DFT results

Crystal & Space group & System & experiment & Theory & Remark & Result \\
\hline
barium yttrium oxide (BaY$_2$O$_4$) & #63 & Sc$_{Ba}$, 1-in-4 replacement & - & HSE06 & - & calculated largest energy gap near the Fermi level 4.184 eV; calculated ε(lowest unoccupied) − ε(highest occupied) 0.000 eV \\
Ga$_3$AlP$_4$ & #156 & Ni$_{Al}$ (site 1 of 2), 1-in-6 replacement & - & HSE06 & - & calculated largest energy gap near the Fermi level 0.661 eV; calculated ε(lowest unoccupied) − ε(highest occupied) 0.554 eV; M$_{tot}$ per cell 3 μB; maximum site-projected spin moment 1.455 μB \\
Pb3S2Se & C2/c & Sb substituting for Se, 1 in 6 & - & HSE06 & - & calculated largest energy gap near the Fermi level 0.447 eV; calculated ε(lowest unoccupied) − ε(highest occupied) 0.000 eV \\
AgGaSeTe & #24 & Cu$_{Ag}$, Cu doping level: 12.5% & - & HSE06 & - & calculated largest energy gap near the Fermi level 1.261 eV; calculated ε(lowest unoccupied) − ε(highest occupied) 1.261 eV \\
Cu2CdGeSe3Te & Cm & Bi substituting for Te, 1 in 4 & - & HSE06 & - & calculated largest energy gap near the Fermi level 0.405 eV; calculated ε(lowest unoccupied) − ε(highest occupied) 0.405 eV; M$_{tot}$ per cell 1 μB; maximum site-projected spin moment 0.220 μB \\
RhAlCl$_6$ & - & Co$_{Rh}$ in a sheet, 1-in-4 replacement & - & HSE06 & - & calculated largest energy gap near the Fermi level 3.240 eV; calculated ε(lowest unoccupied) − ε(highest occupied) 3.240 eV \\
B20 RuGe & P213 & - & band gap 0.15 eV (B20 cubic, ceramic, electrical resistivity) & HSE06 & - & calculated largest energy gap near the Fermi level 0.633 eV; calculated ε(lowest unoccupied) − ε(highest occupied) 0.633 eV \\
FrLiWO$_4$ & #82 & - & - & DD-r2SCANH & - & calculated largest energy gap near the Fermi level 8.029 eV; calculated ε(lowest unoccupied) − ε(highest occupied) 8.029 eV \\
Zn$_2$SnSiP$_4$ & #82 & Se$_{P}$, 1-in-16 replacement & - & HSE06 & doubtful: the run may have ended in a false, metastable or unconverged electronic or spin state & calculated largest energy gap near the Fermi level 1.510 eV \\
tetragonal SiS2 & I-42d & - & - & HSE06 & - & calculated largest energy gap near the Fermi level 4.246 eV; calculated ε(lowest unoccupied) − ε(highest occupied) 4.246 eV \\
Cd$_2$SnSe$_4$ & #82 & - & - & HSE06 & - & calculated largest energy gap near the Fermi level 1.708 eV; calculated ε(lowest unoccupied) − ε(highest occupied) 1.708 eV \\
Ga$_2$AlN$_3$ & #9 & P$_{N}$ (site 2 of 3), 1-in-24 replacement & Ga2AlN3 (alloy, P63mc): band gap 4.09 eV (film, photoluminescence peak) & PBEsol & - & calculated largest energy gap near the Fermi level 2.104 eV; calculated ε(lowest unoccupied) − ε(highest occupied) 2.104 eV \\
tetragonal perovskite strontium hafnate & - & H$_{O}$ (6-fold site), 1-in-18 replacement & undoped SrHfO3 (cubic perovskite, Pm-3m): band gap 6.1 eV & HSE06 & doubtful: the moment doesn't fit the electron count, so bands are partly filled on this k-mesh & calculated largest energy gap near the Fermi level 5.341 eV; calculated ε(lowest unoccupied) − ε(highest occupied) 0.000 eV; M$_{tot}$ per cell 0.510 μB; maximum site-projected spin moment 0.032 μB \\
c-titanium disulfide & - & Ir$_{Ti}$, 1-in-16 replacement & undoped TiS2 (1T, P-3m1): band gap 0.17 eV & HSE06 & - & calculated largest energy gap near the Fermi level 0.608 eV; calculated ε(lowest unoccupied) − ε(highest occupied) 0.000 eV \\
Bi$_4$As$_2$S$_3$ & #164 & - & - & CAM-B3LYP & doubtful: the k-mesh, or the interpolation on it, may be too coarse & calculated largest energy gap near the Fermi level 2.715 eV; calculated ε(lowest unoccupied) − ε(highest occupied) 2.715 eV \\
Cd$_5$HgSe$_4$Te$_2$ & #156 & V$_{Te}^{×}$ (next to 4 Cd), 36-atom supercell & - & r2SCAN & - & calculated largest energy gap near the Fermi level 0.345 eV; calculated ε(lowest unoccupied) − ε(highest occupied) 0.345 eV \\
InGaSeTe & - & Pb substituting for In in a sheet, 1 in 9 & - & HSE06 & - & calculated largest energy gap near the Fermi level 0.622 eV; maximum site-projected spin moment 0.178 μB \\
Ba$_3$UAgS$_6$ & #167 & Ta$_{U}$, 1-in-4 replacement & - & PBEsol & - & calculated largest energy gap near the Fermi level 0.862 eV; calculated ε(lowest unoccupied) − ε(highest occupied) 0.378 eV \\
KAsSe2 & Cc & Cl substituting for Se (site 2 of 4), 1 in 16 & - & PBEsol+D3(BJ) & - & calculated largest energy gap near the Fermi level 0.532 eV; calculated ε(lowest unoccupied) − ε(highest occupied) 0.278 eV \\
RuSi4P4 & P1 & - & optical gap 1.9 eV (at an unstated temperature, by diffuse reflectance) & DSH+SOC & - & calculated largest energy gap near the Fermi level 2.113 eV; calculated ε(lowest unoccupied) − ε(highest occupied) 2.113 eV \\
AuCoO$_2$ & #166 & V$_{O}^{×}$, 28-atom supercell & - & GW (G0W0 from r2SCAN) & - & calculated largest energy gap near the Fermi level 1.095 eV; calculated ε(lowest unoccupied) − ε(highest occupied) 1.095 eV \\
orthorhombic-II hafnium oxide & - & Sn$_{Hf}$, 1-in-8 replacement & undoped HfO2 (phase not stated): band gap 5.8 eV (approximate) & r2SCAN & - & calculated largest energy gap near the Fermi level 3.414 eV; calculated ε(lowest unoccupied) − ε(highest occupied) 3.414 eV \\
silica (SiO$_2$) & #72 & H$_{O}$ (site 1 of 2), 1-in-36 replacement & undoped SiO2 (quartz, P3121): band gap 9.0 eV (approximate) & HSEsol & - & calculated largest energy gap near the Fermi level 3.860 eV; calculated ε(lowest unoccupied) − ε(highest occupied) 2.657 eV; M$_{tot}$ per cell 1 μB; maximum site-projected spin moment 0.132 μB \\
Bi$_2$Ge$_3$O$_9$ & #176 & Sr$_{Bi}$, 1-in-4 replacement & - & HSE06 & - & calculated largest energy gap near the Fermi level 3.501 eV; calculated ε(lowest unoccupied) − ε(highest occupied) 0.983 eV; M$_{tot}$ per cell 1 μB; maximum site-projected spin moment 0.181 μB \\
cubic indium germanate & - & Y$_{In}$, 1-in-8 replacement & undoped In2Ge2O7 (C2/m): band gap 4.43 eV & AM05 & - & calculated largest energy gap near the Fermi level 1.636 eV; calculated ε(lowest unoccupied) − ε(highest occupied) 1.636 eV \\
SeO2 & P212121 & Cl substituting for O (1-fold site), 1 in 16 & - & rVV10 & doubtful & calculated largest energy gap near the Fermi level 1.629 eV \\
zinc metagermanate & Pnma & B at the Zn position, 1 out of 8 & - & HSE06 & - & calculated largest energy gap near the Fermi level 3.310 eV; calculated ε(lowest unoccupied) − ε(highest occupied) 0.000 eV \\
KTlCl2 & P4/mmm & Rb atom occupying a K lattice site, 1 out of 8 & - & r2SCAN & - & calculated largest energy gap near the Fermi level 2.617 eV; calculated ε(lowest unoccupied) − ε(highest occupied) 2.617 eV \\
Li$_5$NbO$_5$ & #15 & V$_{O}^{×}$ (site 2 of 3), 44-atom supercell & - & r2SCAN+D3(BJ) & - & calculated largest energy gap near the Fermi level 2.701 eV; calculated ε(lowest unoccupied) − ε(highest occupied) 1.574 eV \\
SrBi$_2$O$_6$ & #162 & - & band gap 1.93 eV (PbSb2O6 type) & evGW@r2SCAN & - & calculated largest energy gap near the Fermi level 3.641 eV; calculated ε(lowest unoccupied) − ε(highest occupied) 3.641 eV \\
orthorhombic barium titanate & - & Zr$_{Ti}$, Zr doping level: 8.33% & BaTiO3 (P4mm): band gap 3.3 eV (n-type) & HSE06 & - & calculated largest energy gap near the Fermi level 3.889 eV; calculated ε(lowest unoccupied) − ε(highest occupied) 3.889 eV \\
perovskite yttrium scandate & - & Te$_{Sc}$, 1-in-8 replacement & YScO3 (amorphous): band gap 6.0 eV (film) & B3LYP & doubtful: this method may have relaxed the cell to another structure than the given one & calculated largest energy gap near the Fermi level 1.779 eV; calculated ε(lowest unoccupied) − ε(highest occupied) 1.779 eV; maximum site-projected spin moment 0.259 μB \\